First-principles data

We ran GGA-PBEsol on Ta<sub>2</sub>Nb<sub>2</sub>AsP<sub>3</sub> in Cm (-2.4% equibiaxial strain in (010)) and found that its maximum distance from Nb to its first-shell neighbors is 2.549 angstrom and its strain along the (010) plane normal is 2.127 %.
We ran r²SCAN on GeSn<sub>2</sub>N<sub>4</sub> in Pm (remark: doubtful: it includes the strain energy of another functional's geometry) and found that its formation energy per atom is 0.14 eV per atom.
We ran WC on cubic BaF<sub>2</sub> (ε_[111] = +0.8%, uniaxial) and found that its calculated VBM–CBM gap is 6.76 eV. Measurements on unstrained BaF2 (fluorite, Fm-3m) find a band gap of 10.59 eV (low temperature).
We ran MACE-MPA-0+D3(BJ) (machine-learned potential) on Hg<sub>3</sub>Zn<sub>3</sub>STe<sub>5</sub> in P3m1 and found that its G<sub>Hill</sub> is 12.85 GPa, its Young's modulus E in the Hill approximation is 35.24 GPa, its elastic constant C<sub>11</sub> is 61.15 GPa, its elastic constant C<sub>12</sub> is 42.21 GPa, its elastic constant C<sub>13</sub> is 29.98 GPa and its elastic constant C<sub>33</sub> is 84.06 GPa.
When hexagonal WC in P-6m2 (on the lattice of WN) is calculated with CHGNet 0.3.0 (machine-learned potential), the elastic constant C<sub>44</sub> is 48.05 GPa, the Hill-averaged Poisson ratio is 0.385, the polycrystalline P-wave velocity is 5.508 km s⁻¹, the S-wave velocity of the polycrystalline material is 2.382 km s⁻¹ and the Debye temperature from elastic constants is 367.0 K. As measured, unstrained WC (P-6m2) has a C44 of 328 GPa (single crystal), a longitudinal speed of sound of 6655 m/s and a transverse speed of sound of 4.3 km/s (ceramic, hot-pressed, 2.8 wt% W2C, about 1% porosity). As measured, unstrained WC (hexagonal, P-6m2) has a Poisson's ratio of 0.22 and a Debye temperature of 493 K (calorimetric, computed per mole of metal atoms, not per mole of all atoms, low-temperature specific heat).
We ran r²SCAN on SbBN<sub>2</sub> in R3m and found that its volume per atom is 10.6 Å³ per atom.
We ran MACE-MPA-0 (machine-learned potential) on intermetallic NbIrAl<sub>2</sub> in I-4m2 and found that its volume per atom is 15.5 Å³ per atom.
When BaTaO3 in Pm-3m is calculated with GGA-PBE, the bulk modulus is 180 GPa.
When ordered In<sub>0.5</sub>Ga<sub>1.5</sub>O<sub>3</sub> in Cm (ε_[100] = -2%, uniaxial) is calculated with HSE06@PBE, the calculated min. direct gap is 3.372 eV. Experimentally, In0.5Ga1.5O3 (alloy, monoclinic beta-Ga2O3 type (dominant), C2/m) has a band gap of 4.55 eV (film).
We ran PET-OMat-S (machine-learned potential) on FePtPdNi in Pmmm (+1.2% biaxial strain in the (100) plane) and found that its volume per atom is 13.7 Å³ per atom.
We ran GGA-PBE on HfMoN<sub>2</sub> (hafnium molybdenum nitride) in P-6m2 and found that its density ρ is 11.55 g/cm3, its mean nearest-neighbour distance is 2.203 angstrom, its a-axis length is 3.006 angstrom, its unit-cell parameter c is 5.557 angstrom and its average nearest-neighbor distance at the 6-coordinate Mo site is 2.183 angstrom.
When ordered Al<sub>0.75</sub>Ga<sub>0.25</sub>P in P-43m is calculated with revPBE+D3(BJ), the volume per atom is 19.8 Å³ per atom.
We ran GGA-PBE on a sheet of In3GaSe3S (remark: doubtful) and found that its valence band maximum below the vacuum level is 5.91 eV.
We ran GGA-PBEsol on intermetallic FeAl in Pm-3m and found that its elastic constant C<sub>12</sub> is 145.8 GPa, its elastic constant C<sub>44</sub> is 154.9 GPa, its largest atomic spin magnetic moment is 0.737 Bohr magnetons, its direction-averaged Drude plasma frequency is 5.862 eV, its direction-averaged ρλ is 6.018 10⁻¹⁶ Ω m² and its Hill-averaged Poisson ratio is 0.256. Experimentally, it has an ordered moment of 0 μB (for Fe).
We ran GGA-PBEsol on intermetallic FeCo<sub>2</sub>Ni<sub>4</sub>Au in Pmm2 (-1% equibiaxial strain in (100)) and found that its maximum distance from Ni to its first-shell neighbors is 2.616 angstrom and its strain along the (100) plane normal is 1.177 %.
We ran rSCAN on Sc2O2S in P63/mmc (+1.5% uniaxial strain along [1-100]) and found that its calculated VBM–CBM gap is 2.36 eV.
When wurtzite CdSe is calculated with GGA-PBE, the lowest zone-centre optic mode frequency (negative when imaginary) is 29.89 1/cm.
When Sn<sub>3</sub>Ge<sub>4</sub>SeTe<sub>6</sub> in Cm (-3% equibiaxial strain in (001)) is calculated with HSE, the calculated VBM–CBM gap is 0.21 eV.
We ran r²SCAN on ScZnInO<sub>4</sub> (scandium zinc indium oxide) in R3m (+0.75% equibiaxial strain in (11-20)) and found that its volume per atom is 12.8 Å³ per atom.
We ran r²SCAN on HfSiO4 in Cmmm and found that its volume per atom is 10.1 Å³ per atom. As measured, HfSiO4 (I41/amd) has a volume of 10.73 Å³/atom (diffraction).
When Sr2GaTaO6 in I4/m (+0.5% biaxial strain in the (001) plane) is calculated with PET-OMat-S+D3(BJ) (machine-learned potential), the strain-induced change in total energy is 0.484 meV/atom and the avg. in-plane stress (+ = tension) is 1.239 GPa.
When NbMoS<sub>4</sub> (niobium molybdenum sulfide) in P-6m2 (ε_[11-20] = +1%, uniaxial) is calculated with GGA-PBEsol, the electronic density of states near the Fermi level (within about 0.2 eV) is 0.432 states/eV per atom.
We ran GGA-PBEsol on Mg<sub>2</sub>SiGeO<sub>6</sub> in Cm (under +3.38% shear between [010] and [100]) and found that its strain-induced change in total energy is 0.751 meV/atom and its shearing stress (τ) is 0.755 GPa.
When CO<sub>2</sub> in I-4m2 is calculated with HSEsol, the calculated min. direct gap is 10.23 eV.